At the DFT-PBEsol level, scandium gallium oxide (ScGaO<sub>3</sub>) [No. 12] shows a theoretical density of 4.917 g cm⁻³, an average nearest-neighbour interatomic distance of 1.952 angstrom, a unit-cell parameter a of 11.06 angstrom, a cell length b of 3.072 angstrom, a c lattice constant of 6.696 angstrom and an angle between the a and c axes of the conventional cell of 105.1 degrees.
At the rev-vdW-DF2 level, C5 Si4 Ta1 [No. 156] ((0001) biaxial strain, ε = -1.5%) shows a DOS near E<sub>F</sub> (about ±0.2 eV) of 0.308 states/eV per atom.
At the PET-OMat-S (machine-learned potential) level, ordered GaP<sub>0.875</sub>Sb<sub>0.125</sub> [No. 8] (remark: without LO-TO splitting) shows a top zone-centre optical mode of 363 cm^-1.
At the DFT-PBE level, Co1 Ge2 O6 Te1 [No. 225] (remark: doubtful) shows an average nearest-neighbour interatomic distance of 2.130 angstrom.
At the GFN1-xTB (tight binding) level, As2 Ga4 In1 P3 [No. 160] (under uniaxial strain of +3% in the [0001] direction) shows a mean atomic volume of 23.8 A^3/atom.
According to DFT-r2SCAN, hexagonal close-packed magnesium has a DOS near E<sub>F</sub> (about ±0.2 eV) of 0.386 states/eV per atom and a T<sub>m</sub> of 1055 K. In experiments on it, the melting point is 923 K (99.8% Mg).
At the LDA+U level, Ge2 Hf1 O8 Zr1 [No. 8] shows a hole eff. mass (directional harmonic avg.) of 2.671 m_0.
At the DFT-PBE level, tin lead silicide (SnPb<sub>5</sub>Si<sub>2</sub>) [No. 156] shows a DOS near E<sub>F</sub> (about ±0.2 eV) of 0.273 states/eV per atom, a polycrystalline shear modulus in the Voigt-Reuss-Hill approximation of 13.29 GPa, a polycrystalline Young's modulus (Hill) of 34.90 GPa, a C11 of 49.18 GPa, a C12 of 22.50 GPa and a C13 of 19.42 GPa.
According to SevenNet-0 (machine-learned potential), the Ag-In-Au-Sn compound AgInAu<sub>2</sub>Sn [No. 156] (at p = 4 GPa) has a mean atomic volume of 21.4 A^3/atom.
At the MACE-MPA-0 (machine-learned potential) level, lanthanum scandium yttrium oxide (La<sub>2</sub>ScYO<sub>6</sub>) [No. 14] (remark: without LO-TO splitting) shows a top zone-centre optical mode of 599 cm^-1.
At the PET-MAD-S 1.6 (machine-learned potential) level, cubic trivanadium silicide (remark: without LO-TO splitting) shows a top zone-centre optical mode of 362 cm^-1.
According to DFT-PBEsol, double perovskite Cs2CuBiCl6 [Fm-3m] has a mean atomic volume of 27.8 A^3/atom.
At the DFT-PBE level, sodium molybdate [No. 227] ((111) biaxial strain, ε = -1.5%) shows a frequency of the lowest Γ-point optical mode (negative values denote imaginary frequencies) of 110.8 cm^-1, an average ε<sub>∞</sub> of 2.883, a n<sub>∞</sub> (orientational average) of 1.698 and an optical anisotropy Δn (n<sub>e</sub> − n<sub>o</sub>) of 0.000. Measurements on unstrained Na2MoO4 (Fd-3m) find a refractive index of 1.714.
At the HSE06@PBE level, ordered Ge<sub>0.75</sub>Si<sub>0.25</sub>O<sub>2</sub> [No. 10] ((010) biaxial strain, ε = +0.8%) shows a calculated direct band gap of 3.893 eV.
At the HSEsol level, bismuth iron aluminum oxide (Bi<sub>2</sub>FeAlO<sub>6</sub>) [No. 146] (under uniaxial strain of -1.5% in the [0001] direction) (remark: not the ground state) shows a largest local magnetic moment (spin contribution) of 4.185 μB.
At the MACE-MPA-0 (machine-learned potential) level, the Ni-Cu-Sn compound Ni<sub>3</sub>Cu<sub>3</sub>Sn<sub>2</sub> [No. 25] (under uniaxial strain of -0.5% in the [001] direction) shows a mean atomic volume of 13.6 A^3/atom.
According to PET-OMat-S (machine-learned potential), Al2AsSb [Cm] (-0.8% biaxial strain in the (100) plane) has a mean atomic volume of 26.4 A^3/atom.
According to revTPSS, tetragonal TlInTe2 [I4/mcm] has a calculated electronic band gap of 0.70 eV. Experiment gives it a band gap of 0.86 eV (indirect).
At the DFT-PBEsol level, a sheet of S4 Se2 Sn3 (strained +1% along both in-plane axes) shows a hole eff. mass (directional harmonic avg.) of 0.467 m_0.
At the DFT-PBE level, Al2PSb [R3m] (-3% uniaxial strain along [0001]) shows a mean transverse normal strain of 0.675 %.
At the MS2 level, D022 TaGa<sub>3</sub> ((001) biaxial strain, ε = +2%) shows a calculated electronic band gap of 0.00 eV.
According to r2SCAN+rVV10, CoMo [Pm-3m] (remark: not the ground state; doubtful) has a mean atomic volume of 13.4 A^3/atom.
At the DFT-PBEsol level, RbLaS₂ [R3̄m, #166] (-1.2% biaxial strain in the (10-10) plane) shows a total energy per atom referenced to zero strain of 2.072 meV atom⁻¹ and a mean in-plane stress σ<sub>∥</sub> (positive = tensile) of -0.945 GPa.
At the DFT-PBE level, europium manganese oxide (EuMnO<sub>2</sub>) [No. 166] (remark: not the ground state) shows an E<sub>f</sub> of -1.96 eV atom⁻¹.
According to DFT-PBEsol, indium gallium aluminum nitride (InGa<sub>3</sub>Al<sub>2</sub>N<sub>6</sub>) [No. 8] (under uniaxial strain of -1% in the [100] direction) has a hole eff. mass (directional harmonic avg.) of 0.589 m_0, a total energy per atom referenced to zero strain of 0.975 meV atom⁻¹ and a longitudinal stress in uniaxial tension (+) or compression (−) of -2.571 GPa.
At the DFT-PBE level, olivine magnesium orthosilicate (at p = 7.5 GPa) shows a mean atomic volume of 10.1 A^3/atom. In the lab, Mg2SiO4 (Pnma) at ambient pressure shows a volume of 10.37 Å³/atom (295 K, diffraction).
According to HSE06@PBE, ordered Sn<sub>0.5</sub>Ge<sub>0.5</sub>Se [No. 8] has a calculated electronic band gap of 0.98 eV.
According to GLLB-SC, PbZnS2 [R3m] has an electron effective mass m* of 0.56 m_0.
At the DFT-PBE level, yttrium aluminum nitride (YAlN<sub>2</sub>) [No. 156] shows a calculated direct band gap of 2.592 eV.
According to DFT-r2SCAN, Ga2AlSb3 [Cc] has a unit-cell parameter a of 7.532 angstrom, a cell length b of 13.04 angstrom, a c lattice constant of 7.534 angstrom, a theoretical density of 5.061 g cm⁻³, an average nearest-neighbour interatomic distance of 2.659 angstrom and an angle between the a and c axes of the conventional cell of 109.5 degrees.
According to PET-OMAD-S+D3(BJ) (machine-learned potential), CuAu-ordered In<sub>0.5</sub>Ga<sub>0.5</sub>Sb [No. 115] (remark: without LO-TO splitting) has a top zone-centre optical mode of 211 cm^-1.
According to DFT-PBE, Al3 As1 N1 P1 [No. 156] has a C44 of 39.12 GPa, a VRH Poisson's ratio of 0.318, an empirically predicted hardness H<sub>V</sub> of 5.607 GPa, a longitudinal wave speed c<sub>L</sub> in a polycrystal of 6.706 km/s, a polycrystalline transverse sound velocity of 3.466 km/s and an elastic Debye temperature θ<sub>D</sub> of 440.9 K.